Within PBEsol, Bi substituting for Nb in NbO (space group Pm-3m) (1 in 12) is found to have a DOS within ~0.4 eV of E_F of 0.393 states/eV per atom.
the MoWN(110) surface (space group Imma) (4.5 Å film) was studied in r2SCAN, where its DOS within ~0.2 eV of E_F equals 0.851 states/eV per atom.
Within rigid-ion Morse (force field), Mg5ZnSi2O10 (space group C2/m) is found to have a bulk elastic modulus of 148 GPa.
the InScY2N4(100) surface (space group I-4m2) (9.6 Å film) was studied in PBE, where its electron affinity equals 2.53 eV.
A neutral Ru vacancy in Ru2TaTi (space group Fm-3m) (32-atom cell) was studied in PBE (remark: doubtful), where its DOS within ~0.4 eV of E_F equals 0.666 states/eV per atom.
Within r2SCAN, NaCdSb (space group Pnma) is found to have a calculated widest DOS gap near the Fermi level E_F of 0.426 eV and a calculated E_LUMO − E_HOMO of 0.426 eV.
Within r2SCAN, neutral As on the Ga site (site 3 of 5) in Ga5In2As7 (space group P1) (28-atom cell, from the pure elements) (remark: doubtful: it includes the strain energy of another functional's geometry) is found to have a formation enthalpy of 2.05 eV.
Within r²SCAN+D3(BJ), substitutional C on the N site in Ge3N4 (space group I-43d) (12.5% C) (remark: doubtful) is found to have a total spin moment per cell of 1 μ_B and a maximum local spin moment of 0.472 μ_B.
Within WC, the AgLi3PCl(11-20) surface (space group R3m) (14.2 Å film) is found to have an ionization potential (IP) of 4.32 eV.
Mo3TiN4 (space group P-3m1) was studied in LDA, where its elastic constant C33 equals 808.6 GPa and its elastic constant C44 equals 241.7 GPa.
The (001) surface of rock-salt ScSe (space group Fm-3m) (21.6 Å film) was studied in PBEsol, where its DOS within ~0.2 eV of E_F equals 0.567 states/eV per atom.
Zr2Hf2N3 (space group R3m) was studied in PBE, where its unit-cell edge length a equals 3.219 Å, its c-axis lattice parameter equals 31.91 Å, its density equals 10.11 g/cm^3, its mean nearest-neighbor separation equals 2.267 Å and its minimum nearest-neighbour distance equals 2.233 Å.
Experimentally, HfSiO4 (I41/amd) has a volume of 10.73 Å³/atom (diffraction). HfSiO4 (space group P21/c) was studied in MACE-MPA-0 (machine-learned potential), where its average volume per atom equals 10.1 A^3/atom.
ScCu2InO4 (space group C2/m) was studied in MACE-MPA-0 (machine-learned potential) (remark: without LO-TO splitting), where its highest optical phonon frequency at Γ equals 635 cm^-1.
Li2CuAgS2 (space group P-4m2) was studied in PBEsol, where its maximum phonon frequency at Γ (simulation cell) equals 428.1 cm^-1 and its energy of mixing ΔE_mix (reference states: LiCuS and LiAgS, both in space group P42/mmc) equals 5.21 meV/atom.
Within LDA, the (010) surface of Na5LiC6 (space group Imm2) (6.1 Å film) is found to have an electron affinity of 1.49 eV.